| formula | symmetry | system | method | remark | result | experiment |
|---|---|---|---|---|---|---|
| UCoGa | P-62m | +1.6% biaxial strain in the (0001) plane | DFT-PBEsol | - | strain normal to the (0001) plane -1.518 % | - |
| WSeBr2I2 | P1 | - | rev-vdW-DF2 | doubtful | hole mass (harmonic mean over directions) 1.539 m_e | - |
| CoNi2Si2 | I4/mmm | - | DFT-PBEsol | - | volume 11.8 Å³ per atom | - |
| Nb2MoTe6 | C2/m | - | r2SCAN+D3(BJ) | doubtful | density of states within about 0.2 eV of the Fermi level 0.302 states/eV per atom | - |
| MgZnSi | P63/mmc | - | DFT-HSE06 | - | calculated band gap 0.00 eV | - |
| LaInGeN2O2 | P3m1 | - | DFT-r2SCAN | - | mean electron mass 0.37 electron masses | - |
| SrVSb2 | R-3m | - | DFT-r2SCAN | - | energy of formation -0.52 eV per atom | - |
| Co2Ti3Al3 | Pmmm | on the lattice of Co2Cu3Al3 | PBEsol+DMFT | - | calculated band gap 0.00 eV | - |
| C2I4O2Pt2 | C2/c | - | r2SCANh | - | calculated smallest direct gap 2.507 eV | - |
| C12H8Br2CuN4 | P-1 | - | r2SCAN+D3(BJ) | - | lattice constant a 7.018 Å; lattice constant b 7.076 Å; lattice constant c 7.931 Å; density 2.261 g/cm³; mean distance to the nearest neighbour 1.269 Å | - |
| YAu4In | Cmmm | on the lattice of YZn4In | rMS-RPBEl | - | density of states within about 0.2 eV of the Fermi level 0.469 states/eV per atom | - |
| TiMo3Se2Te6 | P3m1 | -1% biaxial strain in the (0001) plane | rev-vdW-DF2 | - | volume 24.1 Å³ per atom | - |
| BaOsFeO6 | P312 | - | DFT-r2SCAN | - | calculated band gap 0.00 eV | - |
| GeS2 | P4_2/nmc | +3% uniaxial strain along [001] | HSE06+D3 | - | lattice constant a 3.468 Å; lattice constant c 11.80 Å; density 3.200 g/cm³; mean distance to the nearest neighbour 2.229 Å; shortest distance from S to its first shell of neighbours 2.229 Å; longest distance from S to its first shell of neighbours 2.229 Å | unstrained GeS2 (P42/nmc): a = 3.469, c = 10.975 Å (powder, Rietveld refinement); unstrained GeS2 (orthorhombic, Fdd2): density 2.94 g/cm³ (single crystal) |
| HfV5 | Cmmm | - | HSE12s | - | volume 14.6 Å³ per atom | - |
| CoCuAuNi2 | P4mm | -1.6% biaxial strain in the (001) plane | HISS | - | net moment 0.73 μB per atom | - |
| Ba3ZnTaNbO9 | P3m1 | - | GW (G0W0@r2SCAN) | - | calculated smallest direct gap 5.024 eV | - |
| NaHSe | P2_1/m | +0.75% shear strain between [001] and [010] | GLLB-SC | - | hole mass (harmonic mean over directions) 0.857 m_e | - |
| BeHg2SSe2 | Cmc21 | - | DFT-r2SCAN | - | lowest optical phonon at the zone centre (negative if imaginary) 26.11 cm⁻¹ | - |
| Sr2RuFeO6 | C2/m | -1% uniaxial strain along [100] | BEEF-vdW | doubtful: the result may owe much to the strain of another method's geometry | net moment 0.70 μB per atom | - |
| Sr2SI2 | R-3m | - | PBEsol+D3(BJ) | - | mean electron mass 0.77 electron masses | - |
| CdMg7S6Se2 | P3m1 | +1% biaxial strain in the (0001) plane | DFT-HSE06 | - | lattice constant a 4.113 Å; lattice constant c 26.38 Å; density 2.719 g/cm³; mean distance to the nearest neighbour 2.474 Å; shortest distance from Cd to its first shell of neighbours 2.537 Å; longest distance from Cd to its first shell of neighbours 2.556 Å | - |
| B5AlP5As | P3m1 | - | DFT-HSE06 | - | calculated band gap 0.47 eV | - |
| V2Cr2C3 | C2/m | +1.5% biaxial strain in the (001) plane | TM | - | density of states within about 0.2 eV of the Fermi level 0.683 states/eV per atom | - |
| Sr3Ru2O7 | I4/mmm | +1% biaxial strain in the (110) plane | DFT-HSE06 | - | calculated band gap 0.00 eV | - |
| Ni4CrSe8 | F-43m | - | PET-OMat-S (machine-learned potential) | not the ground state | energy of formation -0.24 eV per atom | - |
| Mn3SeO8 | P2 | - | r2SCAN-L | not the ground state | net moment 0.75 μB per atom | - |
| Ti3VCrN5 | R3m | - | optB86b-vdW | doubtful: it includes the strain energy of another functional's geometry | energy of formation -1.52 eV per atom | - |
| TaHfW2 | Fm-3m | - | SCAN | - | calculated band gap 0.00 eV | - |
| Cs2AgSnBr5Cl | I4mm | - | PET-OMAD-S (machine-learned potential) | - | volume 32.5 Å³ per atom | - |
| Li3Ag2Cu | Amm2 | -1% biaxial strain in the (001) plane | DFT-HSE06 | - | density of states within about 0.2 eV of the Fermi level 0.267 states/eV per atom | - |
| Mg2Hg2S3Te | Pmmm | - | DFT-PBEsol | - | volume 21.2 Å³ per atom | - |